According to HSEsol, AlTaO4 (aluminium tantalate) (space group Cmc2_1, orthorhombic) (+1.5% biaxial strain in the (001) plane) has a theoretical VBM–CBM gap of 4.45 eV.

According to DFT-LDA, ZrCl4 (zirconium(IV) chloride) (space group P2/c, monoclinic) (on the lattice of SnCl4) has a theoretical VBM–CBM gap of 3.32 eV.

According to DFT-LDA, In2SeS (space group P3m1, trigonal) has a theoretical VBM–CBM gap of 0.26 eV.

At the GGA-PBEsol level, YSc2Ga2N5 (space group Immm) (on the lattice of YSc2Al2N5) shows a theoretical VBM–CBM gap of 0.72 eV.

At the PBE+D3(BJ) level, Al2NP (space group R3m, rhombohedral) (+2% biaxial strain in the (0001) plane) shows a theoretical VBM–CBM gap of 0.00 eV.

Measurements on ZrSe2 (1T, P-3m1) find a band gap of 1.1 eV. At the HSE06@PBE level, ZrSe2 (zirconium(IV) selenide) (space group P2_1/c, monoclinic) shows a theoretical VBM–CBM gap of 1.04 eV.

According to GGA-PBE, WGeSi (space group I4mm, tetragonal) (+1.5% biaxial strain in the (001) plane, other dimensions held) has a theoretical VBM–CBM gap of 0.00 eV.

According to PBE0, Mg3ZnO4 (space group R-3m, rhombohedral) has a theoretical VBM–CBM gap of 6.18 eV.

At the WC level, RbCdF3 (rubidium cadmium trifluoride) (space group Pm-3m, cubic) shows a theoretical VBM–CBM gap of 3.13 eV.

At the GGA-PBE level, cubic Ba2BiSbO6 (+2% uniaxial strain along [111], other dimensions held) shows a theoretical VBM–CBM gap of 1.56 eV.

Measurements on unstrained Mo0.5Ru0.5 (alloy) find a band gap of 0 eV (a metal, no gap). According to r²SCAN, MoRu (space group P-6m2, hexagonal) (-3.6% biaxial strain in the (0001) plane) has a theoretical VBM–CBM gap of 0.00 eV.

In the lab, Ba2ZrTiO6 (alloy, Pm-3m) shows a band gap of 3.3 eV (diffuse reflectance). At the RPBE level, Ba2ZrTiO6 (space group P4mm, tetragonal) shows a theoretical VBM–CBM gap of 1.85 eV.

Experimentally, PbCl2 (Pnma) has a band gap of 4.86 eV (probably a direct gap, at an unstated temperature, from optical spectra, on microcrystals embedded in NaCl). According to vdW-DF-C09, cotunnite (PbCl2) (space group Pnma) has a theoretical VBM–CBM gap of 3.67 eV.

At the DFT-LDA level, Sr2ScNbO6 (space group P4/mmm, tetragonal) shows a theoretical VBM–CBM gap of 0.73 eV.

Experiment gives unstrained BN (hexagonal, P63/mmc) a band gap of 5.9 eV (direct). At the r²SCAN level, h-BN (space group P63/mmc) (+1.5% uniaxial strain along [0001]) shows a theoretical VBM–CBM gap of 4.23 eV.

At the B3LYP level, SbBN2 (space group C2/m, monoclinic) shows a theoretical VBM–CBM gap of 1.05 eV.